Computed values

DFT-r2SCAN run on ZnNa₆O₄ in P6₃mc finished: density = 3.11 g/cm³, energy above competing phases = -7 meV/atom, cohesive energy = 3.22 eV/atom
DFT-HSE06 run on chalcopyrite GaAgSe₂ in I-42d finished: formation energy = -0.58 eV per atom [experiment: formation enthalpy -239.4 kJ/mol (298 K, EMF)]
r2SCANh run on SnCaO₃ in Pnma finished: formation energy = -2.50 eV per atom
DFT-r2SCAN run on Pd₆NaAs₄(10-12) slab in P-6m2 finished: surface energy = 0.78 J/m²
DFT-r2SCAN run on Y₂CTe in R-3m finished: bulk modulus = 91 GPa
DFT-HSE06 run on Ca₄NF₅ in Immm finished: calculated band gap = 3.58 eV
r2SCAN+rVV10 run on CaZr4Se8 in R-3m finished: shear modulus = 30 GPa, Young's modulus = 73 GPa
DFT-HSE06 run on HfZrS6 in Pm finished: calculated band gap = 1.97 eV
DFT-HSE06 run on AlFeO₃ in R-3 finished: formation energy = -2.42 eV per atom
DFT-r2SCAN run on In₃ScO₆ in Ia-3 finished: net magnetic moment = 0.00 μB per atom
DFT-r2SCAN run on La8Zn7C8As in Cm finished: net magnetic moment = 0.00 μB per atom
DFT-r2SCAN run on MnP-type FeP in Pnma finished: largest atomic moment = 1.17 μB, magnetisation = 0.00 T, size of the spin polarisation at Fermi level = 0.00 %, lead of parallel spins over the best other order = -73.7 meV per magnetic atom [experiment: ordered moment 0.37 μB (MnP-type orthorhombic, helimagnetic, for Fe, neutron diffraction)]
r2SCAN+rVV10 run on RuBaP in P4/nmm finished: net magnetic moment = 0.00 μB per atom
r2SCAN+U run on ordered Sr₁.₇₅Ca₀.₂₅MnFeO₆ in R3m finished: volume = 11.2 Å³ per atom
DFT-r2SCAN run on Co₄Fe₃ in I4/mmm finished: mean surface energy of the equilibrium shape = 2.65 J/m², share of the equilibrium shape on its main form of face = 30 %, flatness of the equilibrium shape = 1.01, sphericity of the equilibrium shape = 0.96, formation energy of a 5 nm particle = 0.157 eV per atom
r2SCAN+rVV10 run on HgIBr(100) slab in Cmc2₁ finished: surface energy = 0.16 J/m²